First-principles data

GeZrN2 in P-6m2 | PET-OMat-S (machine-learned potential) | lowest optical phonon frequency at Γ (imaginary shown as negative): -217.9 cm-1
hexagonal KSrCO3F in P-6m2, +1.5% [0001] uniaxial strain | DFT (PBE) | lowest optical phonon frequency at Γ (imaginary shown as negative): 71.30 cm-1 | direction-averaged optical dielectric constant: 2.298 | static refractive index n(0) averaged over directions: 1.516 | optical anisotropy Δn (n_e − n_o): -0.119; vs measured: unstrained KSrCO3F (P-6m2): size of the birefringence = 0.1117 (at 532 nm, refractive indices measured at five wavelengths)